{"formula": "α-quartz GeO2", "sg": "P3221", "expt.": "band gap 6.6 eV (hexagonal, quartz type)", "xc": "HSE", "calculated band gap [eV]": 5.1}
{"formula": "ordered Zr0.5Ti0.5Si", "sg": "Pmmn", "case": "on the lattice of ZrTiGe2", "xc": "optB88-vdW", "calculated band gap [eV]": 0.0}
{"formula": "PbAs2S4", "sg": "Pnma", "case": "-0.75% uniaxial strain along [001]", "xc": "HSE06@PBE", "calculated band gap [eV]": 1.4}
{"formula": "Ti", "sg": "Im-3m", "case": "at 20 GPa", "expt.": "Ti (β (bcc), Im-3m) at ambient pressure: band gap 0 eV (metallic, no gap)", "xc": "GGA-PBEsol", "calculated band gap [eV]": 0.0}
{"formula": "PbSnSSe", "sg": "Pmm2", "case": "-4.5% uniaxial strain along [001]", "xc": "HSE", "remark": "doubtful: the step to a band edge, which was taken from another method's bands, may not hold here", "calculated band gap [eV]": 0.4}
{"formula": "Cs2AgYCl6", "sg": "Fm-3m", "xc": "GLLB-SC", "calculated band gap [eV]": 6.5}
{"formula": "K2TaSbO6", "sg": "Fm-3m", "case": "at 9 GPa", "xc": "PW91", "calculated band gap [eV]": 2.6}
{"formula": "MnFe2Pd3", "sg": "P2/m", "xc": "r²SCAN", "calculated band gap [eV]": 0.0}
{"formula": "NaPb", "sg": "R-3m", "xc": "optB88-vdW", "calculated band gap [eV]": 0.0}
{"formula": "InGa4As5", "sg": "Imm2", "expt.": "Ga0.8In0.2As (alloy, F-43m): band gap 1.13 eV (film, 300 K, direct, epitaxial single crystal on (100) GaAs, n = 1e17 to 1e18 cm-3, electroreflectance)", "xc": "HSE", "calculated band gap [eV]": 0.7}
{"formula": "LaAg", "sg": "Pm-3m", "case": "on the lattice of LaHg", "expt.": "unstrained LaAg (Pm-3m): band gap 0 eV (a metal, no gap)", "xc": "AM05", "calculated band gap [eV]": 0.0}
{"formula": "ordered Mg0.5Zn0.5O", "sg": "Ima2", "case": "+0.75% uniaxial strain along [010]", "expt.": "Mg0.5Zn0.5O (alloy, P63mc): band gap 4.5 eV (film)", "xc": "GGA-PBEsol", "calculated band gap [eV]": 1.7}
{"formula": "MgGaSe2I", "sg": "P2/m", "xc": "r²SCAN", "calculated band gap [eV]": 0.9}
{"formula": "MgCd2Zn3O6", "sg": "C222", "case": "+4.5% shear strain between [100] and [010]", "xc": "HSE06@PBE", "calculated band gap [eV]": 2.0}
{"formula": "HfVN2", "sg": "P-6m2", "xc": "rSCAN", "calculated band gap [eV]": 0.0}
{"formula": "ordered W0.75Mo0.25Se2", "sg": "Imm2", "xc": "HSE", "calculated band gap [eV]": 1.3}
{"formula": "ordered Cd0.5Zn0.5S", "sg": "R3m", "case": "-3% biaxial strain in the (0001) plane, other dimensions held", "xc": "AM05", "calculated band gap [eV]": 1.4}
{"formula": "wurtzite AlN", "sg": "P63mc", "case": "+1.5% biaxial strain in the (0001) plane", "expt.": "unstrained AlN (2H, P63mc): band gap 6.2 eV (direct)", "xc": "PBE+D3(BJ)", "calculated band gap [eV]": 4.2}
{"formula": "AlBNP", "sg": "P3m1", "xc": "GW (G₀W₀@PBE)", "remark": "doubtful: the step to a band edge, which was taken from another method's bands, may not hold here", "calculated band gap [eV]": 2.2}
{"formula": "cubic CsSnBr3", "sg": "Pm-3m", "case": "-1% uniaxial strain along [110]", "xc": "GGA-PBE", "calculated band gap [eV]": 0.6}
{"formula": "GeSiN2O", "sg": "Cc", "xc": "HSE06@PBE", "calculated band gap [eV]": 5.5}
{"formula": "TlYSn2O6", "sg": "I-42m", "xc": "GGA-PBEsol", "calculated band gap [eV]": 0.0}
{"formula": "CaTaSbO6", "sg": "F-43m", "xc": "GGA-PBEsol", "calculated band gap [eV]": 3.1}
{"formula": "MoSeS", "sg": "P-6m2", "expt.": "MoSeS (P3m1): band gap 1.96 eV (film, 1 layer, 13 K, scanning tunnelling spectroscopy)", "xc": "DFT-LDA", "calculated band gap [eV]": 0.3}